{"compound": "hexagonal CsNaSe", "space_group": "P6_3/mmc", "method": "r²SCAN+rVV10", "magnetic moment [μB/atom]": 0.00}
{"compound": "layered LiRhO2", "method": "r2SCAN", "V/N [Å3/atom]": 9.4}
{"compound": "B2 NiGa", "space_group": "Pm-3m", "method": "PBEsol", "formation energy from the elements [eV/atom]": -0.41, "experimental value": "formation enthalpy -91 kJ/mol (B2)"}
{"compound": "orthorhombic SrMgAu", "space_group": "Pnma", "method": "r2SCAN", "transparency bandwidth above the lowest plasmon energy [eV]": 0.00, "width of the hyperbolic energy window [eV]": 0.00, "chroma √(a*² + b*²)": 2, "lightness L*": 85, "CIELAB red–green component": 2, "b* (yellowness/blueness)": -2}
{"compound": "tetragonal Hf2Ga", "space_group": "I4/mcm", "method": "PBEsol", "electron-phonon resistivity at 300 K [uOhm cm]": 32.8}
{"compound": "monoclinic RbAsS2", "space_group": "C2/c", "method": "r²SCAN+rVV10", "As EFG Vzz [10²¹ V/m²]": -17.56, "As quadrupolar asymmetry parameter ηQ": 0.84, "⁷⁵As nuclear quadrupole resonance (NQR) frequency [MHz]": 73.4, "CQ(⁷⁵As) [MHz]": 132.0}
{"compound": "cubic LiMgPtP", "space_group": "F-43m", "method": "r2SCAN", "formation energy from the elements [eV/atom]": -0.61}
{"compound": "cubic Ni3InC", "space_group": "Pm-3m", "system": "wavelength: 633, thickness: 10", "method": "PBEsol, for the best-conducting or the mean polarisation", "remark": "above a zero of ε1 at 1.26 eV that is too damped to count", "lowest plasmon energy for the electric field along the most conductive direction or averaged over directions [eV]": 14.67}
{"compound": "monoclinic K2YScO4", "space_group": "C2/m", "method": "r2SCAN", "magnetic moment [μB/atom]": 0.00}
{"compound": "LiCu3Zn2", "space_group": "P-3m1", "method": "PBEsol, quasi-harmonic to first order", "orientationally averaged linear TEC α at T = 300 K (GGA-PBEsol) [ppm/°C]": 20.1, "average Grüneisen parameter at 300 K (PBEsol)": 2.03, "thermal pressure coefficient αK_T at 300 K (PBEsol) [MPa/K]": 6.40}
{"compound": "orthorhombic SnOF2", "space_group": "Pnma", "method": "r²SCAN+rVV10, calibrated", "δIS(¹¹⁹Sn) [mm/s]": 0.10}
{"compound": "SrSiF6", "space_group": "R-3m", "method": "r²SCAN, of the electrons alone, at long wavelengths", "real part of the refractive index": 1.456, "optical birefringence": 0.023}
{"compound": "cubic LuRu3H8", "space_group": "Pm-3m", "method": "r2SCAN", "density ρ [g/cc]": 9.21, "E_coh per atom [eV/atom]": 3.64, "density of states at the Fermi energy [per eV per atom]": 0.376}
{"compound": "monoclinic Na5BiO5", "space_group": "C2/m", "method": "r2SCAN", "effective hole mass mh* along the direction of largest mass [m_0]": 18.86, "energy separation between the highest and second-highest valence bands at the VBM k-point [eV]": 0.11, "smallest vertical gap to the next band up among states near the conduction band edge [eV]": 2.79, "smallest separation ΔE_min to the next band for near-edge hole states [eV]": 0.00, "energy separation between the CBM and the opposite-spin conduction band edge [eV]": 0.00, "energy separation between the VBM and the opposite-spin valence band edge [eV]": 0.00}
{"compound": "trigonal BiGeNbO6", "space_group": "P312", "method": "r²SCAN+rVV10", "density ρ [g/cc]": 6.90, "E_coh per atom [eV/atom]": 5.52}
{"compound": "B2 MgRh", "method": "r2SCAN", "V/N [Å3/atom]": 14.8, "experimental value": "volume 14.88 Å³/atom (diffraction)"}
{"compound": "orthorhombic Th3IrC", "space_group": "Cmcm", "method": "r2SCAN", "V/N [Å3/atom]": 23.4}
{"compound": "hexagonal Zr2N2Se", "space_group": "P6_3/mmc", "method": "r²SCAN+rVV10", "magnetic moment [μB/atom]": 0.00}
{"compound": "NaCaPdH6", "space_group": "F-43m", "method": "r2SCAN", "density ρ [g/cc]": 3.17, "energy relative to competing phases [meV per atom]": 60, "E_coh per atom [eV/atom]": 2.71, "density of states at the Fermi energy [per eV per atom]": 0.15}
{"compound": "CsLi2BN2", "space_group": "I4/mmm", "method": "PBEsol", "density ρ [g/cc]": 3.86}
{"compound": "rhombohedral B4COCl6", "space_group": "R3m", "method": "the Bethe-Salpeter equation (on r²SCAN's bands)", "total oscillator strength density of the lowest-lying bright exciton [per nm³]": 0.15, "singlet–triplet energy gap ΔEST [meV]": 295.6, "Eb^BSE (lowest singlet exciton) [eV]": 2.461, "splitting between the lowest singlet and the lowest bright exciton [meV]": 160}
{"compound": "CdI2-type GeI2", "method": "r2SCAN", "conduction-band density of states effective mass [m_0]": 0.42, "m*e along the lightest axis [m_0]": 0.26, "electron effective mass in the heaviest direction [m_0]": 1.49, "vertical energy gap from the conduction band edge to the next band up [eV]": 0.42, "hole density-of-states effective mass [m_0]": 3.98, "lowest hole effective mass in any crystal direction [m_0]": 1.08}
{"compound": "trigonal Na2HfF6", "space_group": "P321", "method": "r2SCAN", "total (electronic + ionic) dielectric constant": 5.2}
{"compound": "cubic CoNiBe2", "space_group": "Fm-3m", "method": "r2SCAN", "formation energy from the elements [eV/atom]": -0.35}